DFT results

ordered InCuHfSe$_{2.5}$S$_{0.5}$ [Pm], uniaxial [100] strain of +3%; SOGGA; computed E$_{gap}$ 0.31 eV
Co$_3$CuIn$_4$ [P3m1]; MS-B86bl; net spin moment 0.68 Bohr magnetons per atom
InAlSbAs [P3m1]; r²SCAN; bulk modulus B 56 GPa
Ru$_2$RhAl [P4/mmm]; optPBE-vdW; density of states N(E) averaged over approximately E$_F$ ± 0.2 eV 1.329 states/eV per atom; Fermi-surface average of v$_F$ 2.873 10⁵ m/s; Voigt–Reuss–Hill shear modulus 79.36 GPa; Hill-averaged Young's modulus 213.3 GPa; elastic tensor component C$_{11}$ 392.5 GPa; elastic tensor component C$_{12}$ 99.40 GPa
Sr3V2O8 [R-3m], -0.75% uniaxial strain along [1-100]; MS0; computed minimum direct energy gap 4.300 eV; vs experimental value: unstrained Sr3V2O8 (R-3m): band gap 3.45 eV (powder, 295 K, UV-visible diffuse reflectance)
Fe3Co4Ga [P4/mmm]; r²SCAN; net spin moment 1.87 Bohr magnetons per atom
AuCuBi$_2$O$_2$S$_2$ [P$\bar{4}$m2], at the lattice parameters of AgCuBi$_2$O$_2$S$_2$; r²SCAN+D3(BJ); computed E$_{gap}$ 0.50 eV
PtPd$_3$Ni$_4$ [I4/mmm]; SevenNet-l3i5 (machine-learned potential); E$_{form}$ -0.02 eV per atom
TiSiO4 [Cmmm]; rigid-ion Morse (force field); Voigt–Reuss–Hill shear modulus 128.7 GPa; Hill-averaged Young's modulus 332.7 GPa; isotropic Poisson ratio (VRH) 0.293; aggregate compressional wave velocity V$_P$ 10.31 km s⁻¹; speed of sound (shear waves, polycrystal) 5.579 km s⁻¹; Θ$_D$ (elastic) 879.3 K
ordered In$_{0.875}$Al$_{0.125}$Sb [Amm2], uniaxial [010] strain of -3%; r²SCAN0; computed E$_{gap}$ 1.42 eV
Y$_3$MnAl$_3$Ga$_2$ [P$\bar{6}$2m]; optPBE-vdW; E$_{form}$ -0.57 eV per atom
ordered SrHf$_{0.5}$Ti$_{0.5}$O$_3$ [P4/mmm], pressurized to 5 GPa; r²SCAN; strong optical absorption onset E$_{onset}$ at 10 μm⁻¹ 3.685 eV; 589 nm reflectivity 15.08 %; n(589 nm) 2.270; imaginary part of the refractive index at 589 nm 0.000; n(193 nm) 2.197; imaginary part of the refractive index at 193 nm 0.647
Pd$_4$Sn$_2$BiSb [I$\bar{4}$m2], at the lattice parameters of Au$_4$Sn$_2$BiSb; HSE06; density of states N(E) averaged over approximately E$_F$ ± 0.2 eV 0.454 states/eV per atom
In$_4$CdS$_3$ [P2/c]; PET-OMAD-S (machine-learned potential); Voigt–Reuss–Hill shear modulus 14.55 GPa; Hill-averaged Young's modulus 39.87 GPa; isotropic Poisson ratio (VRH) 0.370; aggregate compressional wave velocity V$_P$ 3.412 km s⁻¹; speed of sound (shear waves, polycrystal) 1.552 km s⁻¹; Θ$_D$ (elastic) 183.3 K
CsScMnCl6 [P312]; PET-OMat-S (machine-learned potential); average volume per atom 33.0 A^3/atom
TiSiC$_2$ [P6$_3$mc], uniaxial [11$\bar{2}$0] strain of +1.5%; LDA; m$_e$* 0.67 m_e